First-principles data

SrCaNCl (R3m) by PBE+D3(BJ) (remark: doubtful) => hole eff. mass (directional harmonic avg.) 2.548 m0
PdBrCl (Cc), 1 + 1 superlattice by DFT (PBE) (remark: doubtful) => hole eff. mass (directional harmonic avg.) 1.886 m0
monoclinic intermetallic CoCuAl₂ (P2₁) by DFT (PBEsol) => calculated electronic band gap 0.0 eV
manganese sulfide (MnS₂), two-dimensional crystal, 180°-twisted bilayer, S-on-Mn stacking by DFT-LDA => total magnetic moment per atom 0.9 μ_B/atom
trigonal Cd₂SiGeN₄ (P3m1), (1+1) SL by PET-MAD-S 1.6 (machine-learned potential) => isotropic shear modulus μ (Hill approximation) 57.20 GPa, Young's modulus (Voigt–Reuss–Hill average) 150.2 GPa, C11 190.2 GPa, C12 83.85 GPa, C13 87.71 GPa, C33 346.3 GPa
monoclinic Be₂Br₃Cl (Cm) by rev-vdW-DF2 => formation energy per atom -1.3 eV per atom
AlInGa2Sb4 (P-4m2), 1 + 1 superlattice by revPBE => calculated electronic band gap 0.0 eV
tetragonal Rb₄KNaAu₂O₂ (P4/mmm), (1+1) SL by PBEsol+D3(BJ) => cell volume per atom 28 Å^3/atom
trigonal tantalum tin carbide (TaSnC₂) (P3m1), (2+2) SL by SevenNet-0 (machine-learned potential) => cell volume per atom 15 Å^3/atom
Ta2NbN3 (P-6) by SevenNet-0 (machine-learned potential) => cell volume per atom 12 Å^3/atom
trigonal gallium scandium nitride (GaSc₂N₃) (P3̄m1) by DFT-LDA => cell volume per atom 10 Å^3/atom
platinum sulfide (PtS₂), two-dimensional crystal, double layer, interlayer rotation 180°, S–S eclipsed across the interface by HSE06@PBE => calculated electronic band gap 2.1 eV
monoclinic intermetallic Fe₂CuPtNi₄ (P2/m), (1+1) SL by DFT (PBE) => calculated electronic band gap 0.0 eV
tetragonal Sc₂CdHgIn₂C₄ (P4̄m2), (2+2) SL by DFT (PBE) => formation energy per atom 0.8 eV per atom
orthorhombic thallium lead iodide (TlPbI₃) (Cmcm) by DFT (PBEsol) => calculated electronic band gap 2.0 eV; vs experiment: band gap 2.3 eV (indirect)
tetragonal magnesium cadmium zinc oxide (MgCdZn₂O₄) (P4/mmm), (2+2) SL by DFT-LDA => ρ 6.679 g cm⁻³, mean nearest-neighbour distance 2.092 Å, unit cell dimension a 3.083 Å, unit-cell parameter c 17.34 Å, average nearest-neighbor distance around Mg (CN = 6) 2.129 Å, average nearest-neighbor distance around Cd (CN = 6) 2.223 Å
orthorhombic barium strontium bismuth antimonide (Ba₃SrBiSb) (Pmmm), (2+2) SL by MACE-MPA-0 (machine-learned potential) => formation energy per atom -0.8 eV per atom
Ga₂SeS, two-dimensional crystal, parallel-stacked bilayer, S on top of Se by PBE+D3(BJ) (remark: doubtful) => electron affinity χ 3.7 eV
hexagonal titanium molybdenum selenide (TiMoSe₄) (P6̄m2) by DFT-LDA (remark: doubtful: it includes the strain energy of another functional's geometry) => formation energy per atom -0.8 eV per atom
tetragonal strontium zirconium titanium oxide (Sr₂ZrTiO₆) (P4/mmm), (2+2) SL by PBEsol+U (remark: doubtful) => hole eff. mass (directional harmonic avg.) 1.380 m0
GaCBr, two-dimensional crystal, parallel-stacked bilayer, Br on top of Ga by PBE+D3(BJ)+SOC (remark: doubtful) => near-Fermi-level density of states (DOS, window half-width ≈ 0.2 eV) 0.135 states/eV per atom
tetragonal intermetallic TiCo₂Al (P4/mmm) by rSCAN (remark: doubtful: it includes the strain energy of another functional's geometry) => formation energy per atom -0.5 eV per atom; vs experiment: TiCo2Al (Fm-3m): formation enthalpy -220 kJ/mol (powder, 298 K, high-temperature direct synthesis calorimetry)
ε-TiH₂ (I4/mmm) by TPSS => near-Fermi-level density of states (DOS, window half-width ≈ 0.4 eV) 0.373 states/eV per atom
tetragonal Ga₂AsP (P4̄m2) by GW (G₀W₀@PBE) => calculated electronic band gap 1.5 eV; vs experiment: Ga2AsP (alloy, F-43m): band gap 2.0 eV (300 K)
monoclinic Hf₃ZrSiCN₂ (Pm), (1+1) SL by LAK => near-Fermi-level density of states (DOS, window half-width ≈ 0.4 eV) 0.269 states/eV per atom
rhombohedral InBNSb (R3m) by PBE+D3(BJ) (remark: doubtful: it includes the strain energy of another functional's geometry) => formation energy per atom 0.1 eV per atom
NiPdGe2 (Pmn21), 2 + 2 superlattice by DFT (r2SCAN) (remark: doubtful: it includes the strain energy of another functional's geometry) => formation energy per atom -0.3 eV per atom
hexagonal intermetallic ScNb (P6̄m2), (3+3) SL by DFT (PBE) => cell volume per atom 21 Å^3/atom
orthorhombic As₂SSeI₂ (Pmn2₁) by PET-MAD-S 1.6+D3(BJ) (machine-learned potential) => highest Gamma-point phonon wavenumber of the calculated cell 365.5 cm⁻¹
monoclinic SnMgSiGeN₄ (Cm), (1+1) SL by PET-OMAD-S (machine-learned potential) => highest Gamma-point phonon wavenumber of the calculated cell 913.3 cm⁻¹
orthorhombic intermetallic Ir₂Au₃ (Immm) by DFT (PBEsol) => cell volume per atom 16 Å^3/atom
orthorhombic TaTiRu₂Rh₂Co₂ (Pmmm), (2+2) SL by SevenNet-0 (machine-learned potential) => cell volume per atom 14 Å^3/atom